DFT results

MACE-MPA-0 (machine-learned potential) gives K2Li2PtO4 (C2/m) (+0.5% uniaxial strain along [001]) an average volume per atom of 12.7 Å³/atom.
r²SCAN predicts that SrGaB2O6 (R-3) (+1% biaxial strain in the (0001) plane, other dimensions held) (remark: without LO-TO splitting) has an ω_max(Γ) of 1218 1/cm.
GGA-PBEsol gives rhombohedral BaLa₂HfO₆ (R3, rhombohedral) a calculated electronic band gap of 3.84 eV.
HISS gives tetragonal RuCu₈ (I4/mmm, tetragonal) a calculated electronic band gap of 0.00 eV.
PET-OMat-S (machine-learned potential) predicts that RbLaSe2 (R-3m) has an average volume per atom of 34.7 Å³/atom. Measurements on it find a volume of 33.60 Å³/atom (153 K, diffraction).
r²SCAN predicts that Al2CN2O2 (P63/mmc) (remark: without LO-TO splitting) has an ω_max(Γ) of 2335 1/cm.
PBEsol+D3(BJ) gives tetragonal Al₄PAsSb₂ (I4̄2m, tetragonal) (remark: doubtful: it includes the strain energy of another functional's geometry) an E_f of -0.19 eV atom⁻¹.
GGA-PBEsol predicts that B3NP2 (Imm2) (+3% uniaxial strain along [010]) has an E(ε) − E(0) of 11.97 meV atom⁻¹ and a uniaxial stress σ (positive in tension) of 13.22 GPa.